Relaxed structures from a DFT study of Br on O's site in GeO2 (P3121)

They can include metastable forms and reference structures, such as a clean host or a free molecule. Learned potentials proposed many of the starting structures, and made any amorphous part.

A periodic cell (BrGe54O107, charge +2, atomic moments summing to 0.8 μB), relaxed in r2SCAN with forces of up to 0.11 eV/Å left:
162
Lattice="7.4813 -4.3193 -11.3487 0 8.6387 -11.3487 7.4813 4.3193 11.3487" pbc="T T T"
O 7.91 5.707 -18.175
Ge 6.25 5.227 -17.969
O 7.941 2.675 -17.626
Ge 6.353 2.225 -17.056
O 5.799 3.978 -16.608
O 6.187 1.364 -15.551
O 8.693 5.68 -15.505
Ge 7.218 -0.008 -15.074
Ge 9.739 4.317 -15.105
Ge 4.693 4.357 -15.104
O 8.693 2.964 -14.69
O 6.152 7.296 -14.674
O 11.154 7.298 -14.63
O 5.775 4.702 -13.782
O 8.239 0.372 -13.695
O 10.751 4.658 -13.704
Ge 8.892 1.949 -13.259
Ge 11.36 6.241 -13.227
Ge 6.371 6.29 -13.238
O 5.562 1.731 -12.776
O 3.063 6.025 -12.795
O 8.029 6.011 -12.743
O 8.062 2.724 -11.9
O 5.525 6.98 -11.857
O 10.532 6.939 -11.829
Ge 6.378 2.541 -11.44
Ge 3.848 6.733 -11.374
Ge 8.86 6.689 -11.337
O 8.282 -0.318 -10.934
O 10.727 3.945 -10.859
O 5.689 4.072 -10.932
O 3.203 8.302 -10.902
O 8.225 8.259 -10.86
O 13.257 8.24 -10.808
O 11.157 1.323 -9.953
O 6.261 1.51 -10.001
O 8.641 5.609 -9.956
O 3.637 5.687 -9.964
O 8.681 -2.925 -9.924
O 13.668 5.629 -9.94
Ge 7.37 0.24 -9.56
Ge 9.678 4.27 -9.482
Ge 4.69 4.357 -9.491
Ge 12.166 8.463 -9.453
Ge 7.172 8.613 -9.487
Ge 2.209 8.651 -9.487
O 8.656 2.92 -8.988
O 3.673 2.994 -9.029
O 11.109 7.13 -9.032
O 1.156 7.319 -9.019
O 6.136 7.279 -9.001
Br 5.743 -1.302 -8.848
O 8.255 0.369 -8.06
O 5.696 4.679 -8.076
O 3.199 8.992 -8.067
O 8.166 8.98 -8.07
O 10.631 4.586 -8.022
O 13.113 8.629 -7.95
Ge 3.82 1.978 -7.592
Ge 6.333 6.246 -7.58
Ge 11.265 6.153 -7.558
Ge 1.369 6.256 -7.629
Ge 8.876 1.951 -7.525
O 5.492 1.695 -7.096
O 3.017 6.034 -7.08
O 8.003 6.004 -7.079
O 10.535 1.676 -7.038
O 12.918 5.85 -7.015
O 10.436 -1.679 -6.236
O 8.007 2.621 -6.152
O 3.012 2.68 -6.186
O 5.52 6.961 -6.185
O 10.486 6.979 -6.212
O 5.418 -1.935 -6.111
O 13.029 2.614 -6.144
Ge 3.682 -1.932 -5.654
Ge 1.342 2.428 -5.691
Ge 6.317 2.404 -5.699
Ge 3.849 6.739 -5.687
Ge 8.817 6.72 -5.686
Ge 8.834 -1.976 -5.615
Ge 11.359 2.388 -5.644
O 8.124 -0.412 -5.249
O 3.2 -0.33 -5.177
O 0.681 3.986 -5.181
O 5.701 3.977 -5.219
O 10.718 3.962 -5.187
O 3.204 8.308 -5.21
O 8.199 8.292 -5.199
O 6.127 1.336 -4.301
O 1.154 1.391 -4.267
O 3.659 5.682 -4.285
O 8.679 5.672 -4.271
O 11.056 9.904 -4.288
O 6.141 9.977 -4.258
O 11.152 1.351 -4.228
Ge 7.172 0.011 -3.818
Ge 12.182 0.006 -3.75
Ge 2.185 0.061 -3.763
Ge 4.704 4.348 -3.807
Ge 9.698 4.323 -3.791
Ge 7.192 8.645 -3.79
O 11.263 7.239 -3.395
O 3.668 3.009 -3.32
O 8.661 2.99 -3.302
O 6.159 7.309 -3.307
O 8.662 11.65 -3.311
O 13.625 3.017 -3.21
O 3.231 0.396 -2.39
O 8.203 0.354 -2.428
O 5.722 4.685 -2.404
O 10.728 4.667 -2.391
O 8.235 9.006 -2.408
O 13.194 0.367 -2.341
Ge 8.825 1.918 -1.912
Ge 3.897 1.958 -1.922
Ge 6.36 6.248 -1.909
Ge 11.367 6.231 -1.926
Ge 8.861 10.573 -1.92
Ge 13.84 1.92 -1.84
O 10.495 1.628 -1.396
O 0.555 1.703 -1.372
O 5.567 1.7 -1.434
O 3.071 6.013 -1.407
O 8.04 6.01 -1.441
O 5.556 10.335 -1.401
O 10.531 6.966 -0.559
O 3.091 2.644 -0.505
O 8.041 2.607 -0.491
O 5.565 6.94 -0.49
O 8.058 11.26 -0.504
O 12.985 2.567 -0.409
Ge 11.281 2.296 0.019
Ge 1.433 2.398 -0.005
Ge 6.359 2.386 -0.009
Ge 3.893 6.701 0
Ge 8.861 6.714 -0.049
Ge 6.397 10.992 0.001
O 10.719 3.876 0.548
O 5.735 3.954 0.481
O 8.235 8.272 0.477
O 6.147 1.319 1.382
O 8.661 5.654 1.352
O 11.195 1.239 1.457
Ge 4.719 4.31 1.882
Ge 9.653 4.319 1.898
Ge 7.215 8.6 1.881
O 3.665 2.981 2.354
O 8.61 2.98 2.356
O 6.157 7.288 2.377
O 5.715 4.665 3.299
O 10.641 4.725 3.305
O 8.208 8.998 3.293
Ge 3.835 1.923 3.755
Ge 8.749 1.922 3.761
Ge 6.34 6.236 3.785
O 5.492 1.696 4.289
O 10.435 1.704 4.257
O 8.021 6.025 4.264
O 7.979 2.631 5.178
Ge 6.309 2.396 5.69
O 5.694 3.969 6.183

A periodic cell (BrGe24O47, charge +1), relaxed in r2SCAN with forces of up to 0.16 eV/Å left:
72
Lattice="-4.9875 -8.6387 0 -9.9751 0 0 0 0 -11.3487" pbc="T T T"
O -4.187 -4.642 -10.959
O -1.698 -0.366 -10.881
O -6.729 -0.27 -10.94
O -9.198 -4.731 -10.832
O -8.838 -7.422 -9.991
O -11.277 -2.986 -9.984
O -6.159 -2.822 -10.008
O -13.74 -7.24 -9.929
Ge -5.057 -4.101 -9.551
Ge -12.71 -8.611 -9.505
Ge -10.243 -4.31 -9.47
Ge -2.787 -0.104 -9.526
O -11.287 -5.643 -9.001
O -3.775 -1.473 -9.04
O -8.76 -1.307 -9.018
Br -6.736 -5.541 -8.849
O -11.687 -8.283 -8.098
O -4.124 -3.989 -8.074
O -9.276 -3.896 -8.05
O -6.813 -8.542 -8.022
Ge -11.102 -6.703 -7.606
Ge -8.582 -2.343 -7.599
Ge -3.543 -2.401 -7.545
Ge -6.206 -7.219 -7.074
O -9.419 -6.863 -7.089
O -6.91 -2.612 -7.109
O -1.893 -2.681 -7.027
O -4.477 -7.15 -6.93
O -11.946 -6.022 -6.212
O -4.411 -1.667 -6.202
O -9.387 -1.629 -6.192
O -6.992 -6.212 -5.885
Ge -11.041 -1.909 -5.676
Ge -6.088 -1.911 -5.709
Ge -13.578 -6.279 -5.631
Ge -8.742 -6.246 -5.581
O -1.708 -0.277 -5.296
O -4.303 -4.718 -5.234
O -9.264 -4.635 -5.15
O -6.733 -0.345 -5.226
O -8.942 -7.387 -4.253
O -6.27 -2.959 -4.3
O -13.735 -7.286 -4.197
O -11.249 -2.882 -4.223
Ge -7.735 -8.604 -3.845
Ge -5.247 -4.297 -3.791
Ge -7.718 -0.02 -3.795
Ge -10.255 -4.251 -3.728
O -3.695 -1.375 -3.411
O -11.282 -5.619 -3.322
O -8.766 -1.348 -3.317
O -6.306 -5.586 -3.238
O -6.696 -8.26 -2.468
O -11.683 -8.293 -2.404
O -4.179 -3.939 -2.431
O -9.213 -3.951 -2.342
Ge -3.534 -2.371 -1.965
Ge -11.085 -6.707 -1.939
Ge -6.09 -6.706 -1.894
Ge -8.553 -2.38 -1.899
O -9.411 -6.955 -1.455
O -4.422 -6.963 -1.395
O -6.866 -2.594 -1.447
O -1.873 -2.623 -1.442
O -4.358 -1.604 -0.593
O -6.937 -6.095 -0.471
O -11.881 -6 -0.53
O -9.357 -1.693 -0.484
Ge -6.038 -1.802 -0.108
Ge -8.628 -6.31 -0.022
Ge -13.544 -6.249 -0.03
Ge -11.038 -1.935 -0.034

A periodic cell (BrGe54O107, charge -1), relaxed in r2SCAN with forces of up to 0.14 eV/Å left:
162
Lattice="7.4813 -4.3193 -11.3487 0 8.6387 -11.3487 7.4813 4.3193 11.3487" pbc="T T T"
O 5.822 4.976 -19.66
O 8.095 5.884 -18.38
O 8.096 2.623 -17.463
Ge 6.422 2.422 -16.966
O 5.789 3.989 -16.494
O 6.171 1.385 -15.555
O 8.712 5.646 -15.575
O 3.779 5.678 -15.64
Ge 4.781 4.343 -15.09
Ge 9.751 4.307 -15.114
Ge 7.175 0.031 -15.037
O 11.14 7.307 -14.662
O 8.704 2.975 -14.63
O 6.192 7.277 -14.634
O 5.785 4.68 -13.677
O 10.765 4.683 -13.717
O 8.185 0.381 -13.631
Ge 11.383 6.266 -13.254
Ge 8.88 1.943 -13.208
Ge 6.418 6.253 -13.214
O 3.082 6.007 -12.76
O 8.094 6.033 -12.727
O 5.54 1.588 -12.548
O 8.076 2.655 -11.818
O 5.579 6.929 -11.815
O 10.583 6.96 -11.838
Ge 8.796 -1.983 -11.362
Ge 3.903 6.676 -11.344
Ge 8.91 6.754 -11.335
Ge 6.468 2.282 -11.196
O 3.269 8.242 -10.851
O 8.207 8.297 -10.873
O 13.241 8.323 -10.942
O 8.122 -0.467 -10.803
O 5.78 3.861 -10.802
O 10.768 3.981 -10.844
O 8.665 -3.047 -9.953
O 3.721 5.609 -9.951
O 13.673 5.723 -9.967
O 11.154 1.339 -9.948
O 8.757 5.726 -9.911
O 6.511 1.351 -9.711
Ge 12.198 8.755 -9.573
Ge 2.259 8.617 -9.451
Ge 4.754 4.277 -9.437
Ge 9.789 4.389 -9.429
Ge 7.229 8.642 -9.44
Ge 7.294 -0.211 -9.233
Br 4.596 -0.776 -9.016
O 3.688 2.966 -8.958
O 1.222 7.283 -8.96
O 6.205 7.291 -8.957
O 8.708 3.108 -8.934
O 11.245 7.418 -8.937
O 10.825 4.779 -8.056
O 3.283 9 -8.064
O 8.501 0.346 -8.037
O 5.751 4.667 -8.029
O 8.227 9.001 -8.029
Ge 6.567 -2.14 -7.757
Ge 8.892 1.983 -7.59
Ge 6.391 6.234 -7.556
Ge 11.419 6.356 -7.551
Ge 3.707 1.987 -7.487
Ge 1.384 6.245 -7.545
O 10.573 1.856 -7.089
O 3.065 6.002 -7.075
O 8.069 6.023 -7.06
O 13.087 6.114 -7.05
O 5.372 1.62 -7.014
O 5.678 -1.712 -6.229
O 7.962 2.584 -6.213
O 5.563 6.922 -6.156
O 10.564 -1.718 -6.131
O 12.993 2.725 -6.1
O 2.994 2.807 -6.092
O 10.558 7.005 -6.146
Ge 8.881 -1.981 -5.668
Ge 4.006 -1.947 -5.733
Ge 6.302 2.346 -5.7
Ge 1.32 2.466 -5.652
Ge 3.887 6.695 -5.674
Ge 8.879 6.766 -5.677
Ge 11.317 2.484 -5.629
O 3.342 -0.385 -5.22
O 8.224 -0.408 -5.214
O 5.715 3.926 -5.188
O 3.269 8.268 -5.178
O 8.207 8.324 -5.206
O 0.737 4.015 -5.061
O 10.658 4.035 -5.149
O 6.163 1.303 -4.279
O 11.094 1.342 -4.302
O 3.692 5.653 -4.263
O 6.163 9.993 -4.271
O 8.673 5.766 -4.238
Ge 2.249 -0.034 -3.879
Ge 7.211 -0.033 -3.822
Ge 12.149 0.024 -3.809
Ge 4.714 4.304 -3.786
Ge 7.212 8.664 -3.785
Ge 9.678 4.416 -3.728
O 8.702 11.592 -3.354
O 3.654 2.996 -3.28
O 13.597 3.019 -3.253
O 8.58 3.107 -3.304
O 6.153 7.345 -3.295
O 11.239 7.338 -3.195
O 3.187 0.352 -2.427
O 8.226 0.381 -2.442
O 13.136 0.383 -2.395
O 5.737 4.687 -2.396
O 10.762 4.733 -2.378
O 8.241 9.014 -2.392
Ge 8.789 1.976 -1.957
Ge 3.818 1.903 -1.906
Ge 6.36 6.26 -1.915
Ge 8.896 10.581 -1.919
Ge 13.726 1.946 -1.849
Ge 11.397 6.269 -1.79
O 10.484 1.802 -1.554
O 8.045 6.064 -1.456
O 5.478 1.65 -1.391
O 0.445 1.675 -1.395
O 3.079 6.035 -1.395
O 5.581 10.357 -1.436
O 2.983 2.582 -0.507
O 7.951 2.574 -0.529
O 12.882 2.643 -0.469
O 5.566 6.925 -0.483
O 8.075 11.289 -0.525
O 10.503 6.957 -0.432
Ge 6.303 2.346 0.007
Ge 11.16 2.461 -0.05
Ge 3.89 6.726 0.017
Ge 8.81 6.71 0.003
Ge 6.395 11.072 -0.036
O 10.226 3.951 0.251
O 5.692 3.923 0.501
O 8.199 8.295 0.492
O 10.921 1.127 1.107
O 6.137 1.297 1.419
O 8.5 5.663 1.378
Ge 4.717 4.339 1.913
Ge 9.591 4.356 1.902
Ge 7.184 8.678 1.884
O 3.69 3.002 2.408
O 8.623 2.952 2.389
O 6.053 7.423 2.385
O 5.717 4.774 3.305
O 8.182 9.023 3.306
O 10.073 4.998 3.52
Ge 3.887 1.934 3.797
Ge 8.866 1.938 3.809
Ge 6.266 6.376 3.797
O 5.569 1.727 4.272
O 10.53 1.651 4.308
O 7.94 6.249 4.267
O 8.048 2.653 5.206
Ge 6.372 2.422 5.685
O 5.719 3.984 6.165
O 8.651 5.592 6.993

A periodic cell (BrGe24O47, charge -1), relaxed in r2SCAN with forces of up to 0.19 eV/Å left:
72
Lattice="-4.9875 -8.6387 0 -9.9751 0 0 0 0 -11.3487" pbc="T T T"
O -9.29 -4.656 -10.92
O -4.223 -4.562 -10.893
O -1.789 -0.298 -10.905
O -6.806 -0.209 -10.869
O -8.935 -7.376 -10.054
O -11.29 -2.905 -9.962
O -6.284 -2.803 -9.951
O -13.79 -7.19 -9.946
Ge -7.803 -8.622 -9.476
Ge -10.249 -4.239 -9.494
Ge -5.202 -4.123 -9.476
Ge -12.723 -8.474 -9.399
O -3.847 -1.373 -9.063
O -11.253 -5.578 -8.96
O -8.772 -1.163 -8.865
Br -6.709 -5.631 -8.844
O -11.622 -8.165 -8.057
O -9.215 -3.858 -8.123
O -4.179 -3.865 -8.067
O -6.889 -8.432 -8.022
Ge -8.527 -2.342 -7.568
Ge -3.541 -2.292 -7.587
Ge -10.972 -6.603 -7.541
O -4.212 -6.696 -7.193
O -9.286 -6.874 -7.132
O -1.893 -2.654 -7.07
O -6.836 -2.564 -7.131
Ge -5.657 -7.877 -6.705
O -4.378 -1.622 -6.171
O -11.711 -5.887 -6.101
O -6.692 -6.461 -5.971
O -9.294 -1.926 -6.033
Ge -8.399 -6.398 -5.664
Ge -13.437 -6.103 -5.742
Ge -11.021 -2.014 -5.654
Ge -6.046 -1.914 -5.686
O -8.988 -4.799 -5.158
O -6.714 -0.361 -5.192
O -4.104 -4.574 -5.121
O -1.829 -0.559 -5.021
O -8.891 -7.438 -4.296
O -13.697 -7.206 -4.344
O -11.192 -3.119 -4.296
O -6.279 -3.005 -4.313
Ge -12.74 -8.585 -3.826
Ge -10.095 -4.412 -3.844
Ge -5.24 -4.336 -3.798
Ge -2.879 -0.089 -3.69
O -11.221 -5.664 -3.332
O -6.305 -5.655 -3.317
O -8.83 -1.247 -3.312
O -3.936 -1.409 -3.23
O -11.768 -8.255 -2.382
O -9.156 -3.938 -2.413
O -6.807 -8.279 -2.343
O -4.333 -4.003 -2.306
Ge -11.119 -6.69 -1.91
Ge -6.155 -6.702 -1.905
Ge -8.616 -2.336 -1.935
Ge -3.69 -2.442 -1.822
O -9.443 -6.92 -1.446
O -4.483 -6.915 -1.388
O -1.993 -2.623 -1.395
O -6.939 -2.491 -1.415
O -6.988 -5.967 -0.536
O -11.954 -5.941 -0.545
O -9.456 -1.674 -0.527
O -4.46 -1.61 -0.473
Ge -8.65 -6.238 -0.02
Ge -3.646 -6.164 -0.02
Ge -1.159 -1.863 -0.034
Ge -6.151 -1.762 -0.01

A periodic cell (BrGe24O47, charge +3), relaxed in r2SCAN with forces of up to 0.20 eV/Å left:
72
Lattice="-4.9875 -8.6387 0 -9.9751 0 0 0 0 -11.3487" pbc="T T T"
Ge -10.961 -1.97 -11.32
Ge -8.88 -6.505 -11.239
Ge -13.323 -6.053 -11.205
O -3.667 -4.325 -10.953
O -6.746 -0.226 -10.966
O -1.744 -0.454 -10.798
O -9.185 -4.869 -10.735
O -6.143 -2.866 -10.124
Br -6.263 -6.015 -9.977
O -8.96 -7.653 -9.895
O -11.164 -2.99 -9.899
O -13.564 -7.102 -9.812
Ge -4.511 -3.373 -9.756
Ge -12.689 -8.604 -9.494
Ge -10.202 -4.36 -9.371
Ge -2.829 -0.281 -9.437
O -8.767 -1.304 -9.066
O -3.705 -1.819 -8.979
O -11.3 -5.657 -8.946
O -11.683 -8.349 -8.065
O -4.365 -4.079 -8.119
O -9.185 -3.941 -8
O -1.993 -0.049 -7.905
Ge -8.59 -2.328 -7.633
Ge -11.212 -6.738 -7.547
Ge -3.664 -2.686 -7.268
O -6.935 -2.547 -7.094
O -9.559 -6.929 -6.988
O -4.652 -7.235 -6.871
O -1.982 -2.861 -6.863
Ge -6.322 -7.686 -6.644
O -9.498 -1.574 -6.287
O -12.131 -5.995 -6.239
O -7.067 -6.193 -6.122
O -4.472 -1.659 -6.119
Ge -6.19 -1.829 -5.675
Ge -3.768 -6.275 -5.637
Ge -8.77 -6.18 -5.622
Ge -11.04 -2.025 -5.609
O -4.411 -4.667 -5.261
O -9.32 -4.585 -5.154
O -6.833 -0.255 -5.226
O -1.685 -0.291 -5.226
O -6.351 -2.884 -4.266
O -8.828 -7.263 -4.207
O -13.868 -7.229 -4.143
O -11.257 -2.884 -4.109
Ge -12.819 -8.614 -3.794
Ge -5.283 -4.185 -3.778
Ge -7.711 -8.499 -3.693
Ge -10.27 -4.297 -3.682
O -8.864 -1.338 -3.369
O -11.277 -5.691 -3.326
O -3.649 -1.265 -3.263
O -6.321 -5.475 -3.114
O -4.154 -3.881 -2.464
O -11.777 -8.325 -2.393
O -6.567 -8.16 -2.392
O -9.227 -3.978 -2.306
Ge -11.073 -6.782 -1.958
Ge -8.597 -2.372 -1.959
Ge -3.487 -2.365 -1.882
Ge -5.937 -6.614 -1.847
O -6.889 -2.564 -1.552
O -9.379 -7.087 -1.458
O -1.831 -2.623 -1.378
O -4.351 -6.731 -1.171
O -11.677 -6.053 -0.469
O -9.315 -1.674 -0.497
O -4.378 -1.715 -0.47
O -7.041 -6.22 -0.304
Ge -6.146 -1.769 -0.186

A periodic cell (BrGe54O107, charge +3), relaxed in r2SCAN with forces of up to 0.17 eV/Å left:
162
Lattice="7.4813 -4.3193 -11.3487 0 8.6387 -11.3487 7.4813 4.3193 11.3487" pbc="T T T"
O 7.854 5.683 -18.252
Ge 6.177 5.247 -18.029
O 7.903 2.674 -17.657
Ge 6.31 2.226 -17.107
O 5.741 3.976 -16.671
O 6.177 1.397 -15.575
O 8.678 5.723 -15.558
Ge 4.66 4.373 -15.155
Ge 7.231 0.064 -15.065
Ge 9.716 4.365 -15.116
O 6.163 7.265 -14.728
O 8.669 3.035 -14.619
O 11.218 7.363 -14.552
O 5.761 4.683 -13.833
O 8.28 0.423 -13.708
O 10.757 4.679 -13.734
Ge 6.368 6.265 -13.283
Ge 8.949 1.98 -13.237
Ge 11.379 6.233 -13.201
O 5.561 1.757 -12.866
O 8.012 5.929 -12.768
O 3.07 6.035 -12.802
O 5.543 6.975 -11.9
O 8.076 2.616 -11.798
O 10.509 6.856 -11.794
Ge 6.305 2.575 -11.509
Ge 3.871 6.743 -11.394
Ge 8.832 6.566 -11.336
O 8.789 -0.002 -10.951
O 5.658 4.104 -10.967
O 10.762 3.877 -10.883
O 3.237 8.319 -10.934
O 8.229 8.139 -10.845
O 13.16 8.201 -10.817
O 6.365 1.491 -10.093
Br 6.187 -1.649 -9.972
O 11.307 1.313 -9.953
O 8.582 5.408 -9.999
O 3.638 5.715 -9.971
O 13.714 5.631 -9.931
O 8.909 -2.775 -9.839
Ge 8.026 1.027 -9.771
Ge 9.699 4.145 -9.522
Ge 4.671 4.372 -9.501
Ge 12.064 8.364 -9.453
Ge 7.178 8.572 -9.493
Ge 2.303 8.686 -9.488
O 3.674 2.988 -9.056
O 8.831 2.588 -9.017
O 11.079 6.972 -9.039
O 6.123 7.254 -9.015
O 1.183 7.404 -9.023
O 8.192 0.327 -8.138
O 5.693 4.668 -8.093
O 3.32 8.973 -8.074
O 8.161 8.966 -8.077
O 10.533 4.45 -8.003
O 13.052 8.63 -8.005
Ge 1.374 6.303 -7.655
Ge 3.834 1.987 -7.603
Ge 11.213 6.02 -7.551
Ge 6.305 6.241 -7.579
Ge 8.904 1.727 -7.307
O 5.515 1.756 -7.13
O 7.98 6.001 -7.091
O 3.01 6.06 -7.08
O 12.886 5.77 -7.034
O 10.573 1.526 -6.888
O 10.399 -1.676 -6.301
O 5.406 -1.9 -6.194
O 13.07 2.636 -6.155
O 3.043 2.698 -6.186
O 7.997 2.663 -6.163
O 10.47 6.889 -6.214
O 5.509 6.979 -6.188
Ge 8.789 -1.995 -5.712
Ge 3.697 -1.903 -5.703
Ge 6.289 2.433 -5.704
Ge 1.382 2.45 -5.655
Ge 8.79 6.707 -5.693
Ge 3.838 6.766 -5.689
Ge 11.435 2.38 -5.586
O 8.106 -0.402 -5.353
O 3.205 -0.303 -5.207
O 10.724 3.947 -5.221
O 0.659 3.99 -5.172
O 5.729 4.019 -5.214
O 3.166 8.327 -5.222
O 8.224 8.297 -5.21
O 6.129 1.329 -4.333
O 8.647 5.641 -4.289
O 3.662 5.711 -4.28
O 11.052 9.95 -4.317
O 1.198 1.433 -4.213
O 6.171 10.01 -4.238
O 11.289 1.426 -4.112
Ge 7.166 -0.021 -3.894
Ge 2.227 0.07 -3.773
Ge 9.696 4.314 -3.825
Ge 4.725 4.392 -3.805
Ge 7.224 8.672 -3.799
Ge 12.28 0.04 -3.674
O 8.681 2.953 -3.356
O 11.205 7.269 -3.432
O 3.716 3.025 -3.336
O 6.204 7.321 -3.328
O 8.674 11.691 -3.299
O 13.624 3.13 -3.075
O 8.242 0.289 -2.528
O 3.284 0.406 -2.404
O 5.755 4.71 -2.405
O 10.733 4.663 -2.432
O 8.26 9.029 -2.414
O 13.347 0.412 -2.287
Ge 8.848 1.847 -2.003
Ge 3.992 1.954 -1.962
Ge 11.345 6.244 -1.988
Ge 6.444 6.26 -1.941
Ge 8.87 10.601 -1.918
Ge 13.973 1.967 -1.816
O 10.53 1.579 -1.457
O 5.672 1.708 -1.497
O 8.117 6.01 -1.46
O 3.134 6.025 -1.419
O 5.571 10.305 -1.384
O 0.608 1.915 -1.158
O 10.582 6.928 -0.554
O 8.145 2.485 -0.513
O 3.279 2.652 -0.505
O 5.664 6.956 -0.51
O 8.056 11.301 -0.512
O 12.873 2.454 -0.294
Ge 6.443 2.352 -0.04
Ge 4.011 6.663 -0.025
Ge 8.905 6.712 -0.044
Ge 6.407 10.991 0.007
Ge 11.022 2.171 0.101
Ge 1.654 2.598 0.119
O 5.886 3.94 0.478
O 8.289 8.278 0.464
O 10.663 3.808 0.559
O 6.185 1.29 1.345
O 8.682 5.667 1.364
O 10.977 1.056 1.451
Ge 4.865 4.288 1.876
Ge 9.649 4.325 1.935
Ge 7.268 8.602 1.869
O 3.766 2.994 2.337
O 8.594 2.991 2.373
O 6.22 7.283 2.375
O 5.807 4.662 3.321
O 10.712 4.712 3.285
O 8.257 9.027 3.27
Ge 3.88 1.932 3.745
Ge 8.738 1.907 3.764
Ge 6.409 6.246 3.79
O 10.422 1.69 4.242
O 5.524 1.737 4.317
O 8.079 6.03 4.296
O 8.006 2.642 5.19
Ge 6.34 2.433 5.714
O 5.737 4.009 6.227

A periodic cell (BrGe24O47, charge +2, atomic moments summing to 0.8 μB), relaxed in r2SCAN with forces of up to 0.17 eV/Å left:
72
Lattice="-4.9875 -8.6387 0 -9.9751 0 0 0 0 -11.3487" pbc="T T T"
Ge -13.449 -6.122 -11.321
O -3.909 -4.426 -11.051
O -1.704 -0.478 -10.861
O -6.75 -0.209 -10.948
O -9.133 -4.807 -10.809
O -6.192 -2.853 -10.112
O -11.211 -3.058 -9.984
O -8.615 -7.408 -9.853
O -13.734 -7.154 -9.916
Ge -4.523 -3.329 -9.859
Ge -12.766 -8.574 -9.517
Ge -10.195 -4.402 -9.461
Ge -2.735 -0.254 -9.475
O -3.709 -1.756 -9.06
O -8.807 -1.305 -9.09
O -11.267 -5.705 -8.992
Br -6.546 -5.788 -8.826
O -4.324 -4.023 -8.213
O -11.749 -8.316 -8.094
O -9.249 -3.935 -8.049
O -1.967 -0.158 -7.883
Ge -8.633 -2.339 -7.659
Ge -11.185 -6.738 -7.564
Ge -3.662 -2.621 -7.346
O -6.968 -2.54 -7.128
O -9.536 -6.954 -6.982
Ge -6.36 -7.473 -6.876
O -2.005 -2.851 -6.884
O -4.622 -7.264 -6.843
O -12.101 -5.984 -6.263
O -9.493 -1.614 -6.282
O -4.507 -1.63 -6.195
O -7.087 -6.236 -5.871
Ge -3.742 -6.266 -5.655
Ge -11.089 -1.934 -5.655
Ge -6.214 -1.819 -5.712
Ge -8.829 -6.233 -5.541
O -4.41 -4.654 -5.345
O -1.752 -0.257 -5.297
O -9.389 -4.618 -5.177
O -6.807 -0.235 -5.236
O -6.351 -2.887 -4.314
O -8.952 -7.329 -4.156
O -11.268 -2.826 -4.151
O -13.784 -7.164 -4.139
Ge -12.752 -8.546 -3.778
Ge -7.719 -8.519 -3.757
Ge -5.292 -4.213 -3.85
Ge -10.316 -4.25 -3.709
O -8.82 -1.264 -3.382
O -11.265 -5.653 -3.261
O -3.693 -1.26 -3.268
O -6.304 -5.511 -3.234
O -6.561 -8.186 -2.484
O -4.152 -3.893 -2.545
O -11.701 -8.285 -2.385
O -9.211 -3.933 -2.376
Ge -8.579 -2.339 -2.01
Ge -11.032 -6.736 -1.878
Ge -5.986 -6.616 -1.898
Ge -3.52 -2.384 -1.923
O -6.875 -2.519 -1.588
O -9.378 -7.106 -1.358
O -4.324 -6.798 -1.366
O -1.862 -2.66 -1.419
O -6.873 -6.105 -0.457
O -9.312 -1.698 -0.529
O -11.762 -6.011 -0.45
O -4.395 -1.818 -0.438
Ge -6.184 -1.762 -0.177
Ge -8.543 -6.369 0
Ge -10.962 -2.013 -0.033

A periodic cell (BrGe24O47, charge +3), relaxed in HSE06 with forces of up to 0.14 eV/Å left:
72
Lattice="-4.9875 -8.6387 0 -9.9751 0 0 0 0 -11.3487" pbc="T T T"
Ge -8.522 -6.411 -11.289
O -3.839 -4.391 -11.018
O -6.851 -0.174 -10.963
O -1.654 -0.506 -10.866
O -9.12 -4.878 -10.763
O -6.215 -2.775 -10.163
Ge -4.517 -3.119 -10.129
O -13.776 -7.085 -9.963
O -11.162 -3.08 -10.045
O -8.641 -7.504 -9.892
Ge -12.849 -8.5 -9.549
Ge -10.177 -4.401 -9.478
Ge -2.648 -0.198 -9.506
O -3.638 -1.742 -9.123
O -8.865 -1.222 -9.121
O -11.289 -5.616 -8.954
O -4.486 -3.853 -8.379
O -11.854 -8.232 -8.153
O -9.237 -3.863 -8.108
O -1.855 -0.155 -7.96
Br -5.898 -4.955 -7.767
Ge -8.711 -2.259 -7.725
Ge -11.277 -6.7 -7.598
Ge -3.733 -2.5 -7.438
O -7.104 -2.336 -7.103
O -9.673 -7.016 -7.016
O -2.181 -2.92 -6.872
Ge -6.244 -7.892 -6.615
O -4.596 -7.454 -6.596
O -7.141 -6.406 -6.364
O -9.707 -1.611 -6.415
O -12.187 -5.985 -6.305
O -4.605 -1.619 -6.282
Ge -8.796 -6.329 -5.712
Ge -11.15 -2.155 -5.67
Ge -6.268 -1.8 -5.695
Ge -3.713 -6.332 -5.538
O -1.784 -0.438 -5.254
O -4.368 -4.752 -5.203
O -9.267 -4.742 -5.224
O -6.759 -0.246 -5.129
O -6.33 -2.947 -4.39
O -8.768 -7.337 -4.292
O -11.19 -3.025 -4.202
O -13.659 -7.169 -4.024
Ge -10.177 -4.4 -3.763
Ge -5.313 -4.238 -3.82
Ge -12.689 -8.565 -3.69
Ge -7.711 -8.543 -3.686
O -8.776 -1.266 -3.389
O -11.121 -5.749 -3.265
O -6.311 -5.529 -3.222
O -3.689 -1.245 -3.209
O -6.529 -8.161 -2.504
O -9.137 -3.955 -2.456
O -4.254 -3.839 -2.496
O -11.651 -8.298 -2.317
Ge -8.595 -2.366 -2.061
Ge -6.019 -6.597 -1.869
Ge -3.556 -2.391 -1.899
Ge -11.005 -6.751 -1.831
O -6.91 -2.465 -1.607
O -4.369 -6.703 -1.365
O -1.923 -2.611 -1.403
O -9.369 -7.076 -1.312
O -9.345 -1.764 -0.606
O -11.803 -5.996 -0.49
O -6.877 -6.169 -0.42
O -4.479 -1.866 -0.405
Ge -6.316 -1.692 -0.202
Ge -10.957 -2.027 -0.055
Ge -13.469 -6.076 -0.004
